As measured, bulk SnO (P4/nmm) has a smallest direct gap of 2.27 eV. When a two-dimensional structure of orthorhombic SnO (Pmn2₁, #31) (layer count 3) is calculated with r²SCAN+rVV10, the calculated direct band gap is 2.387 eV.
In experiments on bulk HfO2 (phase not stated), the smallest direct gap is 5.9 eV. We ran rev-vdW-DF2 on the ferroelectric orthorhombic HfO₂ (1 0 0) surface (10.5 Å thick) and found that its calculated direct band gap is 4.041 eV.
When a film, in (100) orientation, of ordered Zr₀.₅Ti₀.₅O₂ (~10 Å thick, outermost O replaced by Se) is calculated with HSE06, the calculated direct band gap is 3.473 eV.
Experimentally, bulk Sb2SeTe2 (alloy, R-3m) has a band gap of 0.24 eV (300 K, infrared transmission). We ran PBE on the monoclinic Sb₂SeTe₂ (0 1 0) surface (Pm, #6) (14.7 Å thick) and found that its calculated direct band gap is 0.450 eV.
In the lab, SiC (3C, F-43m) shows a smallest direct gap of 6.0 eV (298 K). When wurtzite SiC is calculated with PBE0@PBE, the calculated direct band gap is 5.731 eV.
Experimentally, InS (Pnnm) has a smallest direct gap of 2.58 eV (orthorhombic, single crystal, 10 K, optical absorption). When orthorhombic InS (Pnnm) is calculated with PBEsol0, the calculated direct band gap is 2.786 eV.
We ran HSE06 on the trigonal YScAlN₃ (112̄0) surface (P3m1, #156) (6.4 Å thick) and found that its calculated direct band gap is 2.235 eV.
When bulk Ga0.2In0.8P (alloy, F-43m) is measured, the band gap is 1.54 eV (single crystal, 300 K, direct, absorption). We ran HSE06 on the (11-20) surface of In4GaP5 (R3m) (8.3 Å film) and found that its calculated direct band gap is 1.991 eV.
In the lab, bulk InSe (rhombohedral, R3m) shows a smallest direct gap of 1.35 eV. We ran PBEsol+D3(BJ) on a two-dimensional structure of rhombohedral InSe (R3m, #160) (1L) and found that its calculated direct band gap is 1.696 eV.
We ran PBE on the orthorhombic ordered Ge₀.₅Si₀.₅O₂ (1 1 0) surface (C222₁, #20) (10.2 Å thick) and found that its calculated direct band gap is 4.010 eV.
When bulk GeS (Pnma) is measured, the smallest direct gap is 1.59 eV (single crystal, 295 K, photoreflectance). When a two-dimensional structure of orthorhombic GeS (Pnma, #62) (1L) is calculated with HSE06@PBE, the calculated direct band gap is 2.497 eV.
In the lab, bulk LiNbO3 (R3c) shows a smallest direct gap of 4.0 eV (single crystal, 298 K, direct transition). We ran LDA on the (11-20) surface of ferroelectric LiNbO3 (R3c) (5.1 Å film) and found that its calculated direct band gap is 3.461 eV.
As measured, ZnIn2Se4 (I-42m) has a band gap of 2.0 eV (film, 295 K, optical absorption). We ran HSE06@PBE on the (101) surface of defect stannite ZnIn2Se4 (I-42m) (15.7 Å film) and found that its calculated direct band gap is 1.667 eV.
Experimentally, bulk GaInO3 (β-Ga2O3 type, C2/m) has a band gap of 3.3 eV (approximate). When the rhombohedral GaInO₃ (112̄0) surface (R3c, #161) (10.5 Å thick) is calculated with HSE06@PBE, the calculated direct band gap is 2.919 eV.
Measurements on ZrO2 (tetragonal, P42/nmc) find a smallest direct gap of 5.87 eV (film, nanostructure, 5 nm layers in Al2O3 nanolaminate, Al2O3 absorption subtracted, optical transmission and reflection). When the tetragonal ZrO₂ (1 0 1) surface (5.9 Å thick) is calculated with HSE06@PBE, the calculated direct band gap is 6.031 eV.
We ran PBE on the (100) surface of Ge4S3Se5 (C2) (5.1 Å film) and found that its calculated direct band gap is 1.480 eV.